Calculated properties

With HSE06+D3(BJ), we obtain for Si-site vanadium in orthorhombic silicon(IV) sulfide in Ibam, orthorhombic (1 in 12) a calculated largest eigenvalue gap in the neighborhood of the Fermi level of 2.349 eV, a calculated E_LUMO − E_HOMO of 2.349 eV, a total spin moment per cell of 1 Bohr magnetons and a largest single-site spin moment (m_max) of 1.014 Bohr magnetons.
With HSE, we obtain for Sn-site Cr in 1T-tin(IV) sulfide (1 in 9) a calculated largest eigenvalue gap in the neighborhood of the Fermi level of 1.437 eV, a calculated E_LUMO − E_HOMO of 0.086 eV and a largest single-site spin moment (m_max) of 3.007 Bohr magnetons. In the lab, undoped SnS2 (berndtite, P-3m1) shows a band gap of 2.1 eV.
Calculations on a neutral Ga-on-P antisite defect (site 2 of 5) in ordered GaP0.625As0.375 in R3m, rhombohedral (48-atom cell) with HSE (remark: doubtful: the moment doesn't fit the electron count, so bands are partly filled on this k-mesh) yield a calculated largest eigenvalue gap in the neighborhood of the Fermi level of 0.952 eV, a calculated E_LUMO − E_HOMO of 0.000 eV, a total spin moment per cell of 1 Bohr magnetons and a largest single-site spin moment (m_max) of 0.155 Bohr magnetons.
With LDA, we obtain for AsS2 in P2_1, monoclinic a calculated largest eigenvalue gap in the neighborhood of the Fermi level of 1.097 eV and a calculated E_LUMO − E_HOMO of 1.097 eV.
With HSE, we obtain for Sc8S4AsSe7 in C2 (close pair) a calculated largest eigenvalue gap in the neighborhood of the Fermi level of 1.311 eV and a calculated E_LUMO − E_HOMO of 1.311 eV.
Calculations on S-site Te in RuPS in P2_1/c, monoclinic (1 in 12) with DSH+SOC yield a calculated largest eigenvalue gap in the neighborhood of the Fermi level of 1.069 eV and a calculated E_LUMO − E_HOMO of 1.069 eV.
Calculations on Se-site Te in ordered ZnS0.2Se0.8 in I-4, tetragonal (1 in 16) with HSE yield a calculated largest eigenvalue gap in the neighborhood of the Fermi level of 2.513 eV and a calculated E_LUMO − E_HOMO of 2.513 eV. In experiments on ZnS0.2Se0.8 (P63mc), the band gap is 2.84 eV (nanostructure, UV-vis absorption edge).
Calculations on Te-site Br in CdCu2SiS2Te2 in C2, monoclinic (1 in 8) with BEEF-vdW yield a calculated largest eigenvalue gap in the neighborhood of the Fermi level of 0.409 eV and a calculated E_LUMO − E_HOMO of 0.000 eV.